First-principles data

Experimentally, VB2 (P6/mmm) has a density of 5.1 g/cm³ (hexagonal, X-ray) and a = 2.99, c = 3.054 Å (polycrystal, X-ray diffraction). With GGA-PBEsol, we obtain for AlB2-type VB₂ a density of 5.233 g/cm3, a mean nearest-neighbour (NN) spacing of 1.908 angstrom, an a-axis lattice constant of 2.983 angstrom, a c lattice constant of 2.988 angstrom and a V-site bond length averaged over the 12 nearest neighbours of 2.280 angstrom.
With r²SCAN, we obtain for NiSi [Pnma] (on the lattice of PtSi) a mean density of states in a window of roughly ±0.2 eV centred on EF of 0.311 states/eV per atom.
When unstrained AlSb (F-43m) is measured, the band gap is 1.62 eV (300 K). With GW (G0W0@PBE), we obtain for zinc-blende AlSb (+1.5% biaxial strain in the (001) plane) a calculated VBM–CBM gap of 1.4 eV.
Calculations on KNa₂CuO₂ [#107] (at 12 GPa) with GGA-PBEsol (remark: without LO-TO splitting) yield a maximum zone-center phonon frequency (no LO-TO splitting) of 709 cm-1.
With GGA-PBE, we obtain for Zr2N2S [P-3m1] an electron effective mass m* of 0.43 mₑ.
In experiments on LuNiSb (F-43m), the longitudinal speed of sound is 4.5 km/s (polycrystal, 295 K, ultrasonic pulse measurement) and the transverse speed of sound is 2.585 km/s (polycrystal, 295 K, ultrasonic pulse measurement). With GGA-PBEsol, we obtain for half-Heusler LuNiSb [F-43m] a Poisson's ratio νH in the Hill approximation of 0.241, a longitudinal sound velocity vl (polycrystalline) of 4.445 km/s, an isotropic aggregate VS of 2.597 km/s and a θD from elastic constants of 317.4 K.
With MACE-MPA-0 (machine-learned potential), we obtain for rutile-type RhO₂ (at 6 GPa) an atomic volume of 11 A^3/atom.
With LDA (VWN), we obtain for antifluorite Li₂Te (+2.4% uniaxial strain along [111]) a harmonic average of the effective mass of holes over crystal directions of 0.456 mₑ.
Calculations on AgCuIn₂ [#25] with GGA-PBEsol yield a Poisson's ratio νH in the Hill approximation of 0.406, a longitudinal sound velocity vl (polycrystalline) of 3.309 km/s, an isotropic aggregate VS of 1.315 km/s and a θD from elastic constants of 167.3 K.
With PW91, we obtain for Hf₂Ge [#140] a mean density of states in a window of roughly ±0.2 eV centred on EF of 0.391 states/eV per atom.
When Rh (Fm-3m) at ambient pressure is measured, the transverse speed of sound is 3470 m/s. When Rh (fcc, Fm-3m) at ambient pressure is measured, the longitudinal speed of sound is 6190 m/s (293 K) and the Debye temperature is 480 K. Calculations on face-centered cubic Rh (at 5 GPa) with PET-OMAD-S (machine-learned potential) yield a longitudinal sound velocity vl (polycrystalline) of 6.617 km/s, an isotropic aggregate VS of 3.845 km/s and a θD from elastic constants of 537.0 K.
In the lab, unstrained PbTiO3 (P4mm) shows a volume of 12.68 Å³/atom (298 K, diffraction). Calculations on tetragonal PbTiO₃ (-3% biaxial strain in the (001) plane) with PET-OMat-S (machine-learned potential) yield an atomic volume of 14 A^3/atom.
Calculations on LiIrAl₂ [#225] with PET-OMAD-S (machine-learned potential) yield a ΔHf of -0.7 eV per atom.
Experimentally, Al (Fm-3m) at ambient pressure has a volume of 16.60 Å³/atom (diffraction). With PBE+D4, we obtain for Al [#225] (at 15 GPa) an atomic volume of 14 A^3/atom.
Calculations on SnSiO4 [I-4] with r²SCAN yield an electron effective mass m* of 0.59 mₑ.
With GGA-PBEsol, we obtain for LaCd₂Ge₂ [#164] a room-temperature resistivity of 19 μΩ·cm.
With DFT-LDA, we obtain for B1 MgS a Hill shear modulus of 58.37 GPa, a Young's modulus (Voigt–Reuss–Hill average) of 141.9 GPa, a single-crystal elastic constant C11 of 164.1 GPa, a single-crystal elastic constant C12 of 42.83 GPa and a single-crystal elastic constant C44 of 56.91 GPa.
As measured, ZnO (P63mc) has a highest zone-centre phonon of 552 cm⁻¹ (the silent B1 mode, at 10 K, by inelastic neutron scattering, on a single crystal). Calculations on zincite (ZnO) (at 2 GPa) with GGA-PBEsol (remark: without LO-TO splitting) yield a maximum zone-center phonon frequency (no LO-TO splitting) of 542 cm-1.
Calculations on Hf2VN3 [I4/mmm] with GGA-PBE (remark: doubtful) yield a ΔHf of -1.5 eV per atom.
As measured, ZnS (F-43m) has a hole mass of 0.59 m_e (zincblende, 300 K). Calculations on zinc-blende ZnS with WC yield a harmonic average of the effective mass of holes over crystal directions of 0.353 mₑ.
With vdW-DF-cx, we obtain for CuIr [P-6m2] a calculated VBM–CBM gap of 0.0 eV.
Measurements on BN (F-43m) find a highest zone-centre phonon of 1055 cm⁻¹ (zinc blende, UV Raman). Calculations on BN [#216] with PET-OMAD-S (machine-learned potential) (remark: without LO-TO splitting) yield a maximum zone-center phonon frequency (no LO-TO splitting) of 1025 cm-1.
Calculations on Be [P63/mmc] (+1.2% uniaxial strain along [0001]) with GGA-PBEsol yield a mean density of states in a window of roughly ±0.2 eV centred on EF of 0.057 states/eV per atom, a ħω_p (directional average) of 5.465 eV, a bare in-plane plasma frequency ωp,ab of 5.851 eV, a Drude ħω_p (c-axis component) of 4.597 eV, a (ρλ)_avg over directions of 20.74 10⁻¹⁶ Ω m² and a ρλ perpendicular to the c-axis of 18.56 10⁻¹⁶ Ω m².
Calculations on BaAl₂Si₂ [#139] with GGA-PBEsol yield a frequency of the lowest Γ-point optical mode (negative values denote imaginary frequencies) of 122.5 cm-1.
Calculations on rock-salt ZrN [#225] with vdW-DF2 yield a mean density of states in a window of roughly ±0.2 eV centred on EF of 0.373 states/eV per atom and a mean carrier speed at the Fermi energy of 9.362 10⁵ m/s.
When unstrained InP (F-43m) is measured, the volume is 25.41 Å³/atom (diffraction). Calculations on cubic InP [#216] (-1.5% uniaxial strain along [001]) with SCAN yield an atomic volume of 25 A^3/atom.
Calculations on TiTaW₂ [#99] with r²SCAN yield a room-temperature resistivity of 21 μΩ·cm.
Calculations on D022 VAl₃ (+4.5% uniaxial strain along [110], other dimensions held) with GGA-PBE yield a mean carrier speed at the Fermi energy of 2.028 10⁵ m/s.
Experiment gives CuAl2 (I4/mcm) a resistivity of 6.5 μΩ cm (295 K). With GGA-PBEsol, we obtain for fluorite-type CuAl₂ a room-temperature resistivity of 4 μΩ·cm.
Calculations on Al2AsSb [P-4m2] (+2.4% uniaxial strain along [001], other dimensions held) with SCAN yield a calculated VBM–CBM gap of 1.0 eV.
When BeS (F-43m) at ambient pressure is measured, the band gap is 5.5 eV. Calculations on zinc-blende BeS [#216] (at 9 GPa) with GW (G0W0@PBE) yield a calculated VBM–CBM gap of 4.2 eV.
When unstrained KTaO3 (cubic perovskite, Pm-3m) is measured, the density is 7.022 g/cm³ (calculated from crystal structure). Calculations on KTaO3 [Pm-3m] (-2.4% biaxial strain in the (001) plane) with r²SCAN yield a density of 7.256 g/cm3, a mean nearest-neighbour (NN) spacing of 2.125 angstrom, a minimum first-shell coordination distance d_min of Ta of 1.950 angstrom, a distance from Ta to its farthest first-shell neighbor of 2.016 angstrom and a perpendicular strain ε⊥ along the (001) normal of 0.922 %.